Calculated properties

| Formula | Space group | System | Theory | Remark | Result | observed |
|---|---|---|---|---|---|---|
| Ga₅AlSb₆ | Pmm2 | - | LDA | - | computed largest spacing between adjacent energy levels near the Fermi level 0.337 eV; computed occupied-unoccupied gap 0.337 eV | - |
| Ca6SnO8 | Fm-3m | S substituting for O (6-fold site), 1 in 16 | evGW0@PBEsol | - | computed largest spacing between adjacent energy levels near the Fermi level 4.804 eV; computed occupied-unoccupied gap 4.804 eV | - |
| Rb2LiLuCl6 | Fm-3m | Se substituting for Cl, 8.33% Se | DD-r2SCANH | doubtful: the cells may be in different spin or electronic states, so their differences needn't come from the stated change | computed largest spacing between adjacent energy levels near the Fermi level 3.107 eV | - |
| Cd5Hg2Se7 | P1 | neutral Hg vacancy (site 1 of 2), 28-atom cell | r2SCAN+D3(BJ)-ATM | - | computed largest spacing between adjacent energy levels near the Fermi level 0.859 eV; computed occupied-unoccupied gap 0.000 eV | - |
| CsLi2H6N3 | Cmcm | - | HSE06 | - | computed largest spacing between adjacent energy levels near the Fermi level 3.616 eV; computed occupied-unoccupied gap 3.616 eV | - |
| ordered Cd₀.₇₅Hg₀.₂₅Se | Pm | phosphorus substituting for selenium (site 3 of 4), 12.5% P substitution | HLE17 | - | computed largest spacing between adjacent energy levels near the Fermi level 1.079 eV; computed occupied-unoccupied gap 0.000 eV | - |
| Y₂Sc₄InN₇ | Imm2 | neutral indium on the yttrium site (site 2 of 2), 28-atom simulation cell | HISS | - | computed largest spacing between adjacent energy levels near the Fermi level 2.331 eV; computed occupied-unoccupied gap 2.331 eV | - |
| CsCuSe | Cmcm | - | HISS | - | computed largest spacing between adjacent energy levels near the Fermi level 3.037 eV; computed occupied-unoccupied gap 3.037 eV | - |
| Rb₂Mn₃O₄ | P1̄ | iron substituting for manganese (site 2 of 2), 1 out of 12 | PBEsol+U | not the ground state | computed largest spacing between adjacent energy levels near the Fermi level 0.203 eV; computed occupied-unoccupied gap 0.203 eV | - |
| NaLuRuH6 | F-43m | Sc substituting for Lu, 1 in 4 | r2SCAN0 | - | computed largest spacing between adjacent energy levels near the Fermi level 5.000 eV; computed occupied-unoccupied gap 5.000 eV | - |
| ordered In₀.₁₂₅Ga₀.₅Al₀.₃₇₅N | Cm | boron substituting for aluminum (site 3 of 3), 1 out of 9 | vdW-DF3-opt2 | - | computed largest spacing between adjacent energy levels near the Fermi level 1.840 eV; computed occupied-unoccupied gap 1.840 eV | - |
| Ga₃Al₄P₂As₅ | R3m | - | HSE06 | - | computed largest spacing between adjacent energy levels near the Fermi level 1.721 eV; computed occupied-unoccupied gap 1.721 eV | - |
| NaI₃O₈ | P4̄ | phosphorus substituting for oxygen (site 4 of 4), 6.25% P substitution | r2SCAN | doubtful | computed largest spacing between adjacent energy levels near the Fermi level 0.882 eV | - |
| aluminum(III) oxide | Pbcn | - | DD-r2SCANH | - | computed largest spacing between adjacent energy levels near the Fermi level 9.522 eV; computed occupied-unoccupied gap 9.522 eV | Al2O3 (phase not stated): band gap 9.2 eV |
| In₅Al₂P₇ | P1 | - | rSCAN | - | computed largest spacing between adjacent energy levels near the Fermi level 1.637 eV; computed occupied-unoccupied gap 1.637 eV | - |
| K₂PbHfSe₄ | P2/m | neutral lead-site vacancy, 32-atom simulation cell | r2SCAN+rVV10 | - | computed largest spacing between adjacent energy levels near the Fermi level 0.970 eV; computed occupied-unoccupied gap 0.000 eV | - |
| laurionite-type BaHOI | - | - | LDA | - | computed largest spacing between adjacent energy levels near the Fermi level 3.936 eV; computed occupied-unoccupied gap 3.936 eV | - |
| zinc monoselenide | - | - | DSH | - | computed largest spacing between adjacent energy levels near the Fermi level 2.950 eV; computed occupied-unoccupied gap 2.950 eV | band gap 2.58 eV (298 K, direct) |
| B₃P₂As | Pmm2 | - | HSE06 | - | computed largest spacing between adjacent energy levels near the Fermi level 1.816 eV; computed occupied-unoccupied gap 1.816 eV | - |
| MgCd₂Te₃ | P3m1 | neutral cadmium-site vacancy (site 4 of 4), 36-atom simulation cell | HSE06 | - | computed largest spacing between adjacent energy levels near the Fermi level 1.638 eV; computed occupied-unoccupied gap 0.000 eV | - |
| YCuPbS₃ | Pnma | - | PBEsol0 | - | computed largest spacing between adjacent energy levels near the Fermi level 3.119 eV; computed occupied-unoccupied gap 3.119 eV | - |
| Cs₄AgI₃ | Cmmm | tellurium substituting for iodine (site 2 of 2), 1 out of 12 | HSE06 | - | computed largest spacing between adjacent energy levels near the Fermi level 2.373 eV; computed occupied-unoccupied gap 0.134 eV; total spin magnetic moment of the cell 1 Bohr magnetons; largest on-site spin moment 0.645 Bohr magnetons | - |
| ordered ZnS₀.₅Se₀.₅ | Pm | neutral selenium on the sulfur site (site 3 of 4), 32-atom simulation cell | LDA | - | computed largest spacing between adjacent energy levels near the Fermi level 1.215 eV; computed occupied-unoccupied gap 1.215 eV | - |
| Ag₂HgSiS₄ | Pmn2₁ | - | PBE0-1/3 | - | computed largest spacing between adjacent energy levels near the Fermi level 3.036 eV; computed occupied-unoccupied gap 3.036 eV | - |
| K₂AlH₅ | P4/mmm | neutral hydrogen-site vacancy (2-fold site), 32-atom simulation cell | r2SCAN | - | computed largest spacing between adjacent energy levels near the Fermi level 0.962 eV; computed occupied-unoccupied gap 0.468 eV | - |
| Pb₄CdS₅ | Immm | neutral lead-site vacancy (site 2 of 2), 30-atom simulation cell | LDA | - | computed largest spacing between adjacent energy levels near the Fermi level 0.786 eV; computed occupied-unoccupied gap 0.000 eV | - |
| ordered Cd₀.₇₅Zn₀.₂₅Se₀.₇₅Te₀.₂₅ | Pmm2 | neutral selenium-site vacancy (site 1 of 3), 32-atom simulation cell | HSE06 | - | computed largest spacing between adjacent energy levels near the Fermi level 1.875 eV; computed occupied-unoccupied gap 1.875 eV | - |
| ordered MoS₀.₂₅Se₁.₅Te₀.₂₅ | P3m1 | - | HSE06+D3(BJ) | - | computed largest spacing between adjacent energy levels near the Fermi level 0.605 eV; computed occupied-unoccupied gap 0.605 eV | - |
| magnesium scandium selenide spinel | - | neutral selenium interstitial, 28-atom simulation cell | rSCAN | - | computed largest spacing between adjacent energy levels near the Fermi level 1.210 eV; computed occupied-unoccupied gap 1.210 eV | undoped MgSc2Se4 (Fd-3m): band gap 2.3 eV (powder, optical absorption) |
| AgCuAsO₄ | I4̄ | neutral copper on the silver site, 28-atom simulation cell | HSE06 | - | computed largest spacing between adjacent energy levels near the Fermi level 1.019 eV; computed occupied-unoccupied gap 1.019 eV; total spin magnetic moment of the cell 4 Bohr magnetons; largest on-site spin moment 0.771 Bohr magnetons | - |
| ytterbium(III) fluoride | Pnma | - | HSE06 | doubtful; 4f levels left out | computed largest spacing between adjacent energy levels near the Fermi level 9.976 eV | - |
| ordered Sr₀.₇₅Ca₀.₂₅HfO₃ | Pm | sulfur substituting for oxygen (site 2 of 8), 1 out of 24 | HSE06 | - | computed largest spacing between adjacent energy levels near the Fermi level 5.251 eV; computed occupied-unoccupied gap 5.251 eV | - |